Simulation summary

compound & symmetry & system & expt. & method & remark & ε(0) \\
\hline
TiO₂ & Fd-3m & - & TiO2 (rutile, P42/mnm): static permittivity = 85 (ceramic) & r2SCAN+D3(BJ)-ATM & - & 6.7 \\
cubic perovskite BaZrO₃ & - & -0.8% isotropic strain within the (110) plane & unstrained BaZrO3 (Pm-3m): static permittivity = 40 (ceramic, at 7 GHz) & DFT (PBE) & - & 60.5 \\
anatase-type SnO₂ & - & -1.5% isotropic strain within the (100) plane & unstrained SnO2 (cassiterite, P42/mnm): static permittivity = 14 (natural mineral, dielectric-liquid separation method) & DFT (PBEsol) & - & 9.4 \\
Hf₂SnGeO₈ & Cmmm & -0.5% isotropic strain within the (001) plane & - & DFT (PBEsol) & - & 18.5 \\
TlSe-type KInS2 & I4/mcm & - & - & DFT (PBEsol) & - & 9.3 \\
BeZnSeTe & P3m1 & biaxially strained by +1.5% in the (0001) plane, cell otherwise fixed & - & DFT (PBE) & doubtful & 9.9 \\
CuAu-ordered GaAlN2 & P-4m2 & +1.5% shear strain between [110] and [001] & - & DFT (PBEsol) & - & 9.3 \\
Sc₂InN₃ & P-3m1 & - & - & DFT (PBE) & - & 50.0 \\
InAl3O6 & R3 & - & - & DFT (PBEsol) & - & 11.7 \\
GeTiO₄ & Cmmm & - & - & DFT (PBEsol) & doubtful & 65.2 \\
rock-salt BaO & Fm-3m & - & static permittivity = 31.1 (two-terminal capacitance at 1 MHz) & DFT (PBEsol) & - & 73.1 \\
β-GaN & - & uniaxial ε_[001] = +2.25%, ε⊥ = 0 & unstrained GaN (zincblende, F-43m): static permittivity = 9.3 & DFT (PBE) & - & 11.5 \\